compound, symmetry, functional, theoretical Eg [eV], measured
RuGe, Pnma, hybrid DFT (HSE06), 0.00, "RuGe (B20 cubic, P213): band gap = 0.15 eV (ceramic, electrical resistivity)"